First-principles data

DFT (r2SCAN) predicts that orthorhombic Ca3Ti2O7 in Cmc2_1, #36 has an electronic dielectric permittivity εel (r2SCAN meta-GGA) of 4.88.
Experiment gives CoAs3 (Im-3) an electronic permittivity of 26.25. DFT (r2SCAN) predicts that skutterudite CoAs3 in Im-3, #204 has an electronic dielectric permittivity εel (r2SCAN meta-GGA) of 22.76.